r2SCAN+rVV10 predicts that InSiSe3 (P-31m) has a theoretical band gap of 1.3 eV.
HSE06 gives NaCoS2 (C2/c) a theoretical band gap of 1.7 eV.
r2SCANh gives SrGd2Al2O7 (I4/mmm) a theoretical band gap of 4.9 eV.
PBE gives Bi2Si2O7 (P-1) a theoretical band gap of 3.0 eV.
r2SCAN+rVV10 gives LuYCl6 (Amm2) a theoretical band gap of 4.0 eV.
HSE06 predicts that tetradymite Bi2Te2S has a theoretical band gap of 0.8 eV. Experimentally, it has a band gap of 0.22 eV (polycrystal, from the Seebeck coefficient against temperature).
r2SCAN gives Sr3La2Mn2O9 (I4mm) a theoretical band gap of 0.0 eV.
optB86b-vdW predicts that scandium oxychloride (Pmmn) has a theoretical band gap of 4.2 eV.